Computed values

According to HSE06 hybrid DFT, TaCo₂Ga in Fm3̄m (under biaxial strain of -1.2% in the (001) plane) has a volume of 12.9 Å³ per atom. In experiments on unstrained TaCo2Ga (Fm-3m), the volume is 12.99 Å³/atom (diffraction).

At the r2SCAN meta-GGA level, Heusler MnRh₂Ge shows a volume of 13.7 Å³ per atom.

At the TM level, ScAuC₂ in Amm2 shows a volume of 13.4 Å³ per atom.

According to r2SCAN+rVV10, Fr2LiTl3Cl6 in Amm2 has a volume of 35.5 Å³ per atom.